Simulation summary

Within SCAN, WAs2 (No. 12) (+2.4% biaxial strain in the (100) plane) is found to have a reflectance R at λ = 589 nm of 47.73 %, a RI at 589 nm of 4.600, an optical extinction coefficient at a wavelength of 589 nm of 1.961, a RI at 193 nm of 1.942 and an optical extinction coefficient at a wavelength of 193 nm of 3.145. C10H4Cl2N4S4 (No. 14) was studied in rVV10, where its volume per atom equals 14.4 Å³/atom. In experiments on it, the volume is 14.43 Å³/atom (293 K, diffraction). Within rev-vdW-DF2, C2H8ClNOGe (No. 2) (at 4.5 GPa) is found to have a calculated lowest direct band-gap energy E_dir of 4.146 eV. Within DFT (r2SCAN), ordered Al0.8In0.2P0.4Sb0.6 (No. 44) is found to have a volume per atom of 26.6 Å³/atom. Within DFT (PBEsol), LaLuCu2O4 (No. 164) is found to have an electron band mass of 0.77 m_e. Within DFT (PBEsol), Mn2CoSi3 (No. 65) (+1.5% uniaxial strain along [100]) is found to have a near-Fermi-level density of states (DOS, window half-width ≈ 0.4 eV) of 0.680 states/eV per atom, a maximum site-projected spin moment of 1.610 μ_B and a stress along the uniaxial loading direction (positive for tension) of 3.825 GPa. Within DFT (r2SCAN), TaVNi6 (No. 25) (+3.6% biaxial strain in the (010) plane) is found to have an a-axis length of 4.289 Å, a cell parameter along the b axis of 4.898 Å, a lattice constant c of 4.586 Å, a theoretical density of 10.07 g/cc, a mean nearest-neighbor separation of 2.425 Å and a minimum first-shell coordination distance d_min of Ni of 2.397 Å. La2Cu2Au3 (C2/m) (at 2 GPa) was studied in SG4, where its near-Fermi-level density of states (DOS, window half-width ≈ 0.2 eV) equals 0.602 states/eV per atom.